Computed values

Crystal & Space group & System & Method & Result & measured \\
\hline
ordered Hf$_{0.5}$Zr$_{0.5}$C & R-3m & neutral O$_{i}$, 28-atom cell, from the pure elements & GGA-PBEsol & energy of formation 0.70 eV & - \\
TaAs$_2$ & C2/m & (100) facet, 16.2 Å film & PET-OMAD-S (machine-learned potential) & γ$_{surf}$ 1.57 J/m^2 & - \\
HfO2 & - & (101) film, about 9 Å thick, with Se for the outermost O & GGA-PBE & VBM depth below vacuum 5.92 eV & - \\
ordered TlBr$_{0.75}$Cl$_{0.25}$ & Pm-3m & - & PW91 & mixing enthalpy with respect to Fm-3m TlBr and Fm-3m TlCl 5.692 meV/atom & - \\
zinc blende AlN & - & (110) facet, 9.3 Å film & GGA-PBE & VBM depth below vacuum 5.61 eV & AlN (P63mc): ionisation energy 9.5 eV (air-exposed epitaxial film, unchanged after sputter and anneal, synchrotron ARUPS) \\
Ge$_4$Si$_3$ & Cm & In$_{Ge}$ (site 4 of 8), 1 in 24 & GGA-PBE & unit-cell edge length a 6.930 Å; lattice parameter b 4.001 Å; unit cell dimension c 22.92 Å; mean distance between the dopant and its 4 nearest neighbours 2.571 Å; relative change in mean atomic volume 1.104 % & - \\
MnP-type WP & - & (100) facet, 8.5 Å film & GGA-PBE & calculated band-gap energy 0.00 eV & bulk WP (Pnma): band gap 0 eV (a metal, no gap) \\
hcp Lu & - & (0001) facet, 10.7 Å film & r2SCAN+SOC & WF 3.50 eV & Lu (hcp, P63/mmc): work function 3.3 eV \\
RuAsP & Pmn21 & - & LDA & effective mass of electrons 0.70 m_e & - \\
4H-SiC & - & (10-10) facet, 10.7 Å film, hydrogen-capped & GGA-PBEsol & VBM depth below vacuum 4.96 eV & - \\
Ga$_2$AlP$_3$ & P3m1 & Si$_{Ga}$ (site 2 of 2), 12.5% Si & GGA-PBEsol & calculated widest band gap in the vicinity of the Fermi level 1.210 eV; calculated energy gap between occupied and unoccupied states 0.000 eV & - \\
HfWC & P3m1 & (11-20) facet, 7.7 Å film & GGA-PBEsol & γ$_{surf}$ 3.24 J/m^2 & - \\